First-principles data

magnesium zinc sulfide (MgZnS₂) [Pna2₁], temperature: 300, bands: hse06, carriers: holes, doping: 19 | derived from AMSET without the carriers' screening of phonons (r²SCAN's bands fitted to HSE06's, with spin-orbit coupling), and from the phonons' Boltzmann equation (r²SCAN+rVV10) | p-type zT_max at 300 K using the computed κ_lat: 0.0121
vanadium molybdenum oxide (V₃MoO₆) [R3] | DFT-HSE06 (remark: without spin-orbit coupling) | n-type Fermi surface complexity factor N_v*K* from HSE06: 0.8 | effective mass m* of electrons along the axis of smallest mass from the HSE06 hybrid functional: 2.74 m0 | largest principal electron effective mass (HSE06): 4.08 m0 | minimum vertical separation between the two lowest conduction bands near the CBM (HSE06): 0.64 eV | assured HSE06 conduction-band complexity factor: 0.8 | assured m*_DOS,e (HSE06): 2.97 m0
kotulskite (PdTe) | DFT-PBEsol | theoretical bandgap energy: 0.00 eV [experiment: band gap 0 eV (a metal, no gap)]
scandium tin nitride (Sc₃SnN₂) [P6₃/mmc] | DFT-r2SCAN | enthalpy of formation: -1.68 eV/atom
samarium manganese tin germanide (SmMn₆Sn₄Ge₂) [P6/mmm] | DFT-r2SCAN | K_0: 66 GPa
magnesium hafnium oxide (MgHfO₃) [R3c] | Boltzmann equation in r²SCAN | wave-like tunneling fraction of the lattice thermal conductivity at 300 K from the Boltzmann transport equation with r2SCAN: 2.29 % | r2SCAN Boltzmann-transport lattice thermal conductivity anisotropy (highest/lowest direction) at 300 K: 1.20 | r2SCAN phonon thermal conductivity κ_ph in the direction of poorest heat conduction at 300 K: 11.34 W/(m·K) | average phonon linewidth-to-frequency ratio at 300 K from the Boltzmann transport equation with r2SCAN: 1.33 % | Tr(κ_L)/3 at 300 K from DFT (r2SCAN) and the Boltzmann transport equation: 12.07 W/(m·K)
Sc2Sn2O7 [P21/c] | DFT-HSE06 | theoretical bandgap energy: 4.16 eV
Y₈Ge₅Se [I-4] | DFT-r2SCAN | highest magnetic moment on any atom: 0.12 Bohr magnetons | μ_0M_s: 0.07 T | magnitude of the spin polarization at the Fermi level: 75 % | E(lowest non-FM order) − E(FM): 5 meV per magnetic atom
titanium gallium germanide (TiGaGe) [Cmcm] | DFT-r2SCAN | clean-limit London penetration depth (r2SCAN, with any spin-orbit correction): 51 nm | clean-limit coherence length (r2SCAN, with any SOC correction): 1131 nm | product λ⟨ω²⟩ of EPC constant and mean square phonon frequency: 210 meV² | logarithmic average phonon frequency ω_log in r2SCAN, including any spin-orbit correction: 19.2 meV
HfS₂Cl₂ [C2/m] | r²SCAN+D4 | shear modulus μ: 14 GPa | Young modulus: 36 GPa
MgZn4Te5 [I-4], gap: own, wavelength: 1550, thickness: 500 | r²SCAN with independent particles and HSEsol's gap, at long wavelengths | static refractive index in the independent-particle approximation: 2.649 | zero-frequency birefringence at the independent-particle level: 0.001
scandium indium sulfide (ScIn₃S₆) [R3] | Boltzmann equation in the hybrid HSE06 | proportion of lattice thermal conductivity due to interband phonon tunnelling at 300 K (Boltzmann transport, HSE06): 10.00 % | max/min LTC anisotropy at 300 K (DFT-HSE06 + BTE): 1.19 | smallest principal value of the lattice thermal conductivity tensor at 300 K (HSE06): 2.42 W/(m·K) | average fractional linewidth Γ/ω at T = 300 K from the HSE06 phonon BTE: 3.28 % | mean phonon thermal conductivity at 300 K from Boltzmann transport with the HSE06 hybrid functional: 2.57 W/(m·K)
mercury tungsten oxide (Hg₃WO₆) [P-1] | DFT-HSE06 | theoretical smallest direct gap: 2.01 eV
titanium vanadium germanide (TiV₆Ge) [Pm-3], (1 1 1) surface plane | DFT-r2SCAN | surface formation energy: 2.52 J/m^2
Fe4Al3Si [P4/mmm], (110) surface | DFT-r2SCAN | work function: 4.56 eV
tin germanide (Sn₃Ge) [P-4m2] | DFT-r2SCAN | cell volume per atom: 32.0 A^3/atom
Ge₂VO₆ [P4₂/mnm], element: Ge | harmonic phonons in HSE06 (with PBEsol+U's Born charges) | per-axis RMS thermal displacement of Ge atoms at 0 K from HSE06: 0.0321 Å | per-axis RMS thermal displacement of Ge atoms at 298 K from HSE06: 0.05 Å
rock-salt SrO | DFT-r2SCAN | absorption length at 30.4 nm (TDDFT): 21.9 nm | absorption length at 58.4 nm (TDDFT): 11.5 nm | R(30.4 nm) from TDDFT: 2.04 % | R(58.4 nm) from TDDFT: 4.19 %
vanadium ruthenium nitride (V₂RuN) [P6₃/mmc] | linear response in PBEsol | electron-phonon coupling constant λ: 0.45
strontium tantalum oxide (Sr₃Ta₅O₁₅) [P4/mbm] | DFT-r2SCAN | √⟨v_F²⟩: 4.67 10⁵ m/s | ω_p,a: 1.22 eV | Drude plasma frequency for E ∥ b: 1.22 eV | Drude plasma frequency for E ∥ c: 3.42 eV
chalcopyrite ZnSiSb₂ | strained cells' stresses (r²SCAN+rVV10) | longitudinal modulus C_L as entered in AMSET: 106 GPa
Ti2WGa [Fm-3m] | DFT-r2SCAN | cell volume per atom: 15.6 A^3/atom
Sc₅NbRu₆ intermetallic [Immm] | DFT-r2SCAN | theoretical bandgap energy: 0.00 eV
Ta4CoC2 [Cmcm], (001) surface, no spin | DFT-r2SCAN | surface formation energy: 3.09 J/m^2